{"formula": "NiPt", "sg": "R-3m", "case": "+2.25% biaxial strain in the (10-10) plane", "xc": "r2SCAN meta-GGA", "unit-cell edge length a [Å]": 2.681, "unit cell dimension c [Å]": 13.00, "theoretical density [g/cm³]": 15.33, "mean NN distance [Å]": 2.671, "d_min(Ni–first shell) [Å]": 2.671, "longest Ni–neighbour distance in the first coordination sphere [Å]": 2.760}
{"formula": "Hf2ZrN", "sg": "Immm", "xc": "r2SCAN meta-GGA", "ΔE_f [eV per atom]": -0.98}
{"formula": "TaPd2", "sg": "Cmcm, #63", "case": "+1.6% biaxial strain in the (001) plane, other dimensions held", "xc": "HSE06 hybrid DFT", "remark": "doubtful", "lowest optical phonon frequency at Γ (imaginary shown as negative) [cm-1]": 27.64}
{"formula": "La3YO", "sg": "Pm-3m, #221", "case": "at 1.5 GPa", "xc": "AM05", "calculated E_g [eV]": 0.00}
{"formula": "cubic SnO2", "sg": "Pa-3, #205", "case": "+0.5% uniaxial strain along [111]", "xc": "N12", "lowest optical phonon frequency at Γ (imaginary shown as negative) [cm-1]": 92.14}
{"formula": "zinc-blende AlAs", "sg": "F-43m", "case": "+1.5% shear strain between [001] and [110]", "xc": "DFT (PBEsol)", "remark": "without LO-TO splitting", "highest phonon wavenumber at q = 0 (without LO–TO splitting) [cm-1]": 355, "experiment": "unstrained AlAs (zinc blende, F-43m): highest zone-centre phonon = 363 cm⁻¹ (Raman)"}
{"formula": "Mg3CdRh4Ge2", "sg": "Cm, #8", "xc": "WC", "DOS near E_F (about ±0.4 eV) [states/eV per atom]": 0.426}
{"formula": "Ti5Ir", "sg": "Cmmm, #65", "xc": "PET-OMAD-S (machine-learned potential)", "lowest optical phonon frequency at Γ (imaginary shown as negative) [cm-1]": 89.16}